With DFT-PBE, we obtain for B1 KH a Poisson's ratio (Hill average) of 0.195, a longitudinal speed of sound in a polycrystal of 4.408 km/s, a transverse speed of sound in a polycrystal of 2.712 km/s and an elastic Debye temperature of 312.7 K.
As measured, CsI (CsCl structure, Pm-3m) has a transverse speed of sound of 1.267 km/s (polycrystal, derived from elastic constants and density, VRH average). As measured, CsI (CsCl type, Pm-3m) has a Poisson's ratio of 0.26, a longitudinal speed of sound of 2.225 km/s (286 K, Hill average from single-crystal constants, ultrasonic pulse) and a Debye temperature of 120 K (calorimetric). With DFT-PBEsol, we obtain for B1 CsI a Poisson's ratio (Hill average) of 0.308, a longitudinal speed of sound in a polycrystal of 2.030 km/s, a transverse speed of sound in a polycrystal of 1.069 km/s and an elastic Debye temperature of 93.27 K.
In experiments on LuNi2 (F-43m), the Debye temperature is 278 K (polycrystal, calorimetric, Cp/T against T² below 4 K). With DFT-r2SCAN, we obtain for LuNi2 Laves phase in Fd-3m a Poisson's ratio (Hill average) of 0.318, a longitudinal speed of sound in a polycrystal of 4.438 km/s, a transverse speed of sound in a polycrystal of 2.293 km/s and an elastic Debye temperature of 314.9 K.
Calculations on ZrZn in Pm-3m with DFT-PBEsol yield a Poisson's ratio (Hill average) of 0.315, a longitudinal speed of sound in a polycrystal of 5.045 km/s, a transverse speed of sound in a polycrystal of 2.620 km/s and an elastic Debye temperature of 333.9 K.
With PET-OMAD-S (machine-learned potential), we obtain for YMg in R-3m a Poisson's ratio (Hill average) of 0.276, a longitudinal speed of sound in a polycrystal of 4.423 km/s, a transverse speed of sound in a polycrystal of 2.460 km/s and an elastic Debye temperature of 273.4 K.
Measurements on PbTe (Fm-3m) find a Poisson's ratio of 0.26, a longitudinal speed of sound of 2807 m/s, a transverse speed of sound of 1600 m/s (NaCl type) and a Debye temperature of 125 K (cubic, single crystal). Calculations on B1 PbTe with DFT-PBEsol yield a Poisson's ratio (Hill average) of 0.248, a longitudinal speed of sound in a polycrystal of 3.130 km/s, a transverse speed of sound in a polycrystal of 1.812 km/s and an elastic Debye temperature of 185.9 K.
Experiment gives GaAs (F-43m) a Poisson's ratio of 0.24, a Vickers hardness of 7.5 GPa (sphalerite, 50 g load), a longitudinal speed of sound of 5.24 km/s, a transverse speed of sound of 3.35 km/s (300 K) and a Debye temperature of 345 K. With DFT-PBEsol, we obtain for zincblende GaAs a Poisson's ratio (Hill average) of 0.243, a Vickers hardness (empirical estimate) of 6.534 GPa, a longitudinal speed of sound in a polycrystal of 4.905 km/s, a transverse speed of sound in a polycrystal of 2.858 km/s and an elastic Debye temperature of 333.5 K.
Calculations on L12 TaRh3 with DFT (LDA) yield a Poisson's ratio (Hill average) of 0.258, a longitudinal speed of sound in a polycrystal of 6.125 km/s, a transverse speed of sound in a polycrystal of 3.497 km/s and an elastic Debye temperature of 480.2 K.
Experimentally, unstrained CdTe (F-43m) has a Poisson's ratio of 0.4 and a Debye temperature of 160.8 K (from elastic constants, limit T to 0 K). Experimentally, unstrained CdTe (zincblende, F-43m) has a longitudinal speed of sound of 3.35 km/s and a transverse speed of sound of 1.7 km/s (300 K). Calculations on zincblende CdTe (+3.6% biaxial strain parallel to (001)) with DFT-PBEsol yield a Poisson's ratio (Hill average) of 0.334, a longitudinal speed of sound in a polycrystal of 3.131 km/s, a transverse speed of sound in a polycrystal of 1.564 km/s and an elastic Debye temperature of 159.7 K.
Experiment gives KMgF3 (Pm-3m) a Poisson's ratio of 0.234 (perovskite, single crystal, 298 K, Hill average of single-crystal constants, ultrasonic pulse), a longitudinal speed of sound of 6.669 km/s (perovskite, single crystal, 293 K, Hill average of single-crystal constants, ultrasonic pulse), a transverse speed of sound of 3.934 km/s (cubic perovskite, 293 K, Hill average of single-crystal elastic constants, ultrasonic pulse) and a Debye temperature of 570 K (120 K, from elastic constants, VRH average of Reshchikova's). Calculations on perovskite KMgF3 in Pm-3m with DFT (LDA) yield a Poisson's ratio (Hill average) of 0.244, a longitudinal speed of sound in a polycrystal of 6.947 km/s, a transverse speed of sound in a polycrystal of 4.043 km/s and an elastic Debye temperature of 584.5 K.
As measured, CsCdF3 (Pm-3m) has a Poisson's ratio of 0.307 (cubic perovskite, 298 K, Hill average of single-crystal elastic constants, ultrasonic pulse), a longitudinal speed of sound of 4.226 km/s (perovskite (cubic), 298 K, Hill average from single-crystal constants, ultrasonic pulse) and a Debye temperature of 284.2 K (perovskite (cubic), 298 K, from elastic constants, from room-temperature elastic constants, Hill average). Calculations on cubic perovskite CsCdF3 in Pm-3m with DFT-PBEsol yield a Poisson's ratio (Hill average) of 0.317, a longitudinal speed of sound in a polycrystal of 4.189 km/s, a transverse speed of sound in a polycrystal of 2.170 km/s and an elastic Debye temperature of 276.6 K.
Calculations on C15 YRh2 with DFT-PBEsol yield a Poisson's ratio (Hill average) of 0.315, a longitudinal speed of sound in a polycrystal of 5.338 km/s, a transverse speed of sound in a polycrystal of 2.772 km/s and an elastic Debye temperature of 358.0 K.
Calculations on BeZnS2 in P-4m2 (uniaxial strain ∥ [100]: +1%) with DFT-PBEsol yield a Poisson's ratio (Hill average) of 0.273, a longitudinal speed of sound in a polycrystal of 6.552 km/s, a transverse speed of sound in a polycrystal of 3.664 km/s and an elastic Debye temperature of 475.8 K.
With DFT-PBEsol, we obtain for perovskite-type YRh3B in Pm-3m a Poisson's ratio (Hill average) of 0.294, a longitudinal speed of sound in a polycrystal of 5.915 km/s, a transverse speed of sound in a polycrystal of 3.197 km/s and an elastic Debye temperature of 437.7 K.
In experiments on PbF2 (Fm-3m), the Poisson's ratio is 0.33 (β) and the longitudinal speed of sound is 3.431 km/s (fluorite, 300 K, Hill average of single-crystal elastic constants, ultrasonic pulse). With DFT-PBEsol, we obtain for PbF2 in Fm-3m a Poisson's ratio (Hill average) of 0.358 and a longitudinal speed of sound in a polycrystal of 3.700 km/s.
With DFT-PBEsol, we obtain for K2NaInF6 in Fm-3m a Poisson's ratio (Hill average) of 0.274, a longitudinal speed of sound in a polycrystal of 4.586 km/s, a transverse speed of sound in a polycrystal of 2.559 km/s and an elastic Debye temperature of 338.1 K.